Within GGA-PBEsol, ordered Rb0.25Na0.75Br (Pm-3m, No. 221) is found to have a hole effective mass mh* harmonically averaged over directions of 1.023 mₑ, an arithmetic mean of the Voigt and Reuss shear moduli of 9.78 GPa, a Young's modulus (Voigt–Reuss–Hill average) of 25.00 GPa, an ω_max(Γ) of the simulation cell of 163.8 cm⁻¹, an E_mix (ref. NaBr and RbBr, both Fm-3m) of 69.75 meV atom⁻¹ and a Voigt-Reuss-Hill Poisson ratio ν_VRH of 0.279.
Within r²SCAN, molybdenum phosphide (MoP) (P-6m2, No. 187) (at 8 GPa) is found to have a bulk resistivity at room temperature of 9.9 μΩ·cm.
osmium (Os) (P6_3/mmc, No. 194) (at 3 GPa) was studied in r²SCAN, where its volume per atom equals 13.9 Å3/atom. When Os (P63/mmc) at ambient pressure is measured, the volume is 13.99 Å³/atom (diffraction).
Within GGA-PBEsol, BiInAu (P4/nmm, No. 129) (on the lattice of AuInSb) is found to have an electronic density of states near the Fermi level (within about 0.2 eV) of 0.378 states/eV per atom.
TiAgS2 (P-3m1, No. 164) was studied in WC, where its electronic density of states near the Fermi level (within about 0.2 eV) equals 0.617 states/eV per atom and its average Fermi velocity equals 3.331 10⁵ m/s.
scheelite-type SrMoO4 (I41/a) was studied in GGA-PBEsol, where its ρ equals 4.754 g cm⁻³, its ⟨dNN⟩ equals 1.908 angstrom, its cell parameter a equals 5.390 angstrom, its c equals 11.91 angstrom and its average bond length from Sr to its 8 closest atoms equals 2.579 angstrom. In the lab, it shows a density of 4.662 g/cm³ (298 K) and a = 5.395, c = 12.026 Å (diffraction).
Al3Cu (P4/mmm, No. 123) was studied in GGA-PBEsol, where its volume per atom equals 14.7 Å3/atom.
Within GGA-PBEsol, MgCdTe2 (P3m1) (remark: without LO-TO splitting) is found to have a highest phonon wavenumber at q = 0 (without LO–TO splitting) of 265 cm⁻¹.
Within GGA-PBEsol, vacancy-ordered double perovskite cesium platinum iodide is found to have a Voigt-Reuss-Hill Poisson ratio ν_VRH of 0.269, a speed of sound (longitudinal, polycrystalline) of 1.836 km/s, a transverse acoustic velocity vT in polycrystalline form of 1.032 km/s and a θD from the mean sound velocity of 100.0 K.
Within GGA-PBEsol, potassium arsenide (K3As) (P6_3/mmc, No. 194) (remark: without LO-TO splitting) is found to have a highest phonon wavenumber at q = 0 (without LO–TO splitting) of 140 cm⁻¹.
AlBAs2 (P-4m2, No. 115) was studied in GGA-PBEsol, where its transverse acoustic velocity vT in polycrystalline form equals 3.782 km/s and its θD from the mean sound velocity equals 476.5 K.
Within GGA-PBEsol, zircon-type lanthanum vanadate is found to have an arithmetic mean of the Voigt and Reuss shear moduli of 34.85 GPa, a Young's modulus (Voigt–Reuss–Hill average) of 95.06 GPa, a C11 of 198.9 GPa, a C12 of 38.34 GPa, a C13 of 77.98 GPa and a C33 of 297.2 GPa.